lanthanum lead sulfide (La₂PbS₄) (space group I4̄2d, no. 122), -2.4% isotropic strain within the (110) plane
functional: PBE
hole mass (harmonic mean over directions): 0.791 m_e

silver mercury nitride (AgHgN) (space group P6̄m2, no. 187)
functional: LDA
lowest optical phonon at the zone centre (negative if imaginary): 49.23 cm⁻¹

Ge₃Si₃N₈ (space group R3, no. 146), +2.25% equibiaxial strain in (0001), other strain components zero
functional: PBE0@PBE
theoretical band gap: 4.35 eV

InB₅N₆ (space group P6̄2m, no. 189), 6 GPa
functional: r2SCAN+D3(BJ)
remark: doubtful
hole mass (harmonic mean over directions): 0.724 m_e

SnGe₂Si₃N₈ (space group Pm, no. 6), 15 GPa
functional: r2SCAN
static dielectric constant: 10.9

Pb₂ZnSeTe₂ (space group P3m1, no. 156), 6 GPa
functional: PET-OMat-S (machine-learned potential)
volume: 26.5 Å³ per atom

1T-nickel ditelluride
functional: LDA
lowest optical phonon at the zone centre (negative if imaginary): 87.14 cm⁻¹

intermetallic RhCo (space group Pm, no. 6)
functional: PBEsol
magnetic moment: 0.98 μB per atom

triiron silicide (Fe₃Si) (space group Pm3̄m, no. 221)
functional: PBEsol
formation energy: -0.30 eV per atom
experiment: Fe3Si (Fm-3m): formation enthalpy = -93.8 kJ/mol, or -0.243 eV/atom (298 K)

intermetallic PdAu (space group R3̄m, no. 166), +0.8% isotropic strain within the (0001) plane
functional: PET-MAD-S 1.6 (machine-learned potential)
volume: 16.4 Å³ per atom

titanium monosilicide (TiSi) (space group Cmmm, no. 65), -1.5% isotropic strain within the (001) plane
functional: optB88-vdW
density of states within about 0.2 eV of the Fermi level: 0.568 states/eV per atom
energy relative to the unstrained cell: 3.559 meV/atom
mean in-plane stress, positive in tension: -2.657 GPa

Mg₂SnSiO₆ (space group R3, no. 146)
functional: r2SCAN
electron effective mass: 0.40 electron masses

YPt2InP (space group P4/nmm)
functional: PBEsol
volume: 19.1 Å³ per atom

cesium cobalt fluoride (Cs₃CoF₆) (space group Fm3̄m, no. 225)
functional: WC
remark: not the ground state
volume: 20.3 Å³ per atom

gallium aluminum nitride (GaAlN₂) (space group R3m, no. 160), +1% isotropic strain within the (0001) plane
functional: PBE
lowest optical phonon at the zone centre (negative if imaginary): 178.2 cm⁻¹

L21 AuCuZn₂, ε_[111] = -1%, uniaxial
functional: r2SCAN+D3(BJ)
density of states within about 0.2 eV of the Fermi level: 0.232 states/eV per atom
mean Fermi velocity: 14.25 10⁵ m/s

Sr2HfSnO6 (space group P4/mmm)
functional: HSE06@PBE
theoretical band gap: 4.49 eV

CaSe2 (space group I4/mmm), +2% uniaxial strain along [001]
functional: PBE+D3(BJ)
remark: without LO-TO splitting
highest zone-center phonon: 249 cm⁻¹

chalcopyrite silver aluminum diselenide (space group I4̄2d, no. 122), -4.5% isotropic strain within the (100) plane
functional: PET-OMAD-S+D3(BJ) (machine-learned potential)
lowest optical phonon at the zone centre (negative if imaginary): -31.73 cm⁻¹

sulvanite-type copper tantalum telluride
functional: PBE
lowest optical phonon at the zone centre (negative if imaginary): 61.04 cm⁻¹

Mg₃CdHgSSe₄ (space group Pm, no. 6), +1.2% isotropic strain within the (001) plane
functional: PBEsol
electron effective mass: 0.10 electron masses

scandium iron nickel silicide (ScFeNiSi₃) (space group I4/mmm, no. 139)
functional: PBE
largest spin moment on one atom: 0.000 μB

RhTe2 (space group Pnnm)
functional: PBEsol
volume: 23.4 Å³ per atom
experiment: RhTe2 (Pa-3): volume = 22.27 Å³/atom (diffraction)

MoTaSe4, sheet
functional: LDA (VWN)
density of states within about 0.2 eV of the Fermi level: 0.593 states/eV per atom